| Formula | Space group | Case | Method | Remark | Calculated band gap E_g [eV] | expt. |
|---|---|---|---|---|---|---|
| Hf6Bi2P | P-62m, No. 189 | - | HSE06 | - | 0.00 | - |
| NiPtTe10 | C2/m, No. 12 | ε_biax = -2% in the (001) plane | HSE06 | - | 0.00 | - |
| HfNi2Si2 | I4/mmm, No. 139 | +1% uniaxial strain parallel to [110] | HSE06 | - | 0.00 | - |
| Zr2WGe6 | C222 | - | LDA | - | 0.00 | - |
| HfZrTiSe6 | Cm, No. 8 | -1% uniaxial strain parallel to [100] | HSE06+D3 | - | 0.52 | - |
| Mg2RuCu | P4/mmm, No. 123 | ε_biax = +2% in the (110) plane | HISS | - | 0.00 | - |
| TaPtSe2Te2 | - | atomically thin sheet | LDA (VWN) | - | 0.00 | - |
| ScIrPdB2 | I-4m2, No. 119 | - | LDA | - | 0.00 | - |
| Ba3SrTaNbO9 | P3m1, No. 156 | - | GW (G0W0 from HSE06) | - | 5.37 | - |
| Nb2MoWSe8 | Pm, No. 6 | ε_biax = -1% in the (001) plane | r²SCAN+D3(BJ) | - | 0.00 | - |
| B11 TiCu | - | - | HSE06 | - | 0.00 | - |
| KMgBiCl6 | P312 | at 3 GPa | HSE06 | - | 4.94 | - |
| NiAs-type barium monoxide | - | -3% equibiaxial strain in (10-10), other strain components zero | HSE06 | - | 3.77 | unstrained BaO (NaCl structure, Fm-3m): band gap = 3.98 eV (2 K, direct, at X) |
| Hg3ZnSTe3 | R3m | +3.6% shear strain between [11-20] and [0001] | r²SCANh | - | 0.56 | - |
| CdInPS | R3m, No. 160 | - | B3LYP | - | 1.65 | - |
| BaSrBi4O12 | C2/m, No. 12 | ε_biax = -0.8% in the (001) plane | optPBE-vdW | - | 1.38 | - |
| PZO | P21/m, No. 11 | - | SCAN0 | - | 4.81 | - |
| SrScAgTe3 | Cmcm, No. 63 | - | HSE06 | - | 0.98 | - |
| NbAl3 | Pmm2 | - | GGA-PBEsol | - | 0.00 | NbAl3 (tI8 (Al3Ti type), I4/mmm): band gap = 0 eV (a metal, no gap) |
| CdCoF5 | Immm | spins alternating (110) planes | N12 | - | 0.27 | - |
| WMo4Ni | P3m1, No. 156 | - | WC | - | 0.00 | - |
| NaPbTiBiO6 | F-43m, No. 216 | - | DD-r²SCANH | - | 2.72 | - |
| titanium monocarbide | P63/mmc, No. 194 | under 8 GPa | SCAN | - | 0.00 | - |
| Fe2V2O7 | C2/c, No. 15 | - | HSE06 | doubtful | 1.08 | - |
| Sc6RuS2 | P-62m, No. 189 | - | PBEsol+DMFT | - | 0.00 | - |
| tetragonal yttrium dicarbide | I4/mmm, No. 139 | - | MN15-L | - | 0.00 | band gap = 0 eV (CaC2 type (C11a), body-centred tetragonal, a metal, no gap) |
| coronene | P21/c, No. 14 | under 2 GPa | rVV10 | - | 2.09 | C24H12 (P21/c): optical gap = 2.8 eV (film, 100 nm, electron energy-loss spectroscopy) |
| Pt2VMo2Se10 | P-3m1, No. 164 | - | PBEsol+DMFT | - | 0.00 | - |
| Hf2Ti2SnS10 | C2/m, No. 12 | ε_biax = +2.4% in the (100) plane | HSE06+D3(BJ) | - | 1.27 | - |
| TiMoS4 | P-6m2, No. 187 | ε_biax = +2% in the (0001) plane | r²SCAN+D3(BJ) | - | 0.00 | - |
| CrIrGa | P3m1, No. 156 | - | HSE06 | - | 0.00 | - |
| MgNi2Ga | Fm-3m | - | LDA | - | 0.00 | - |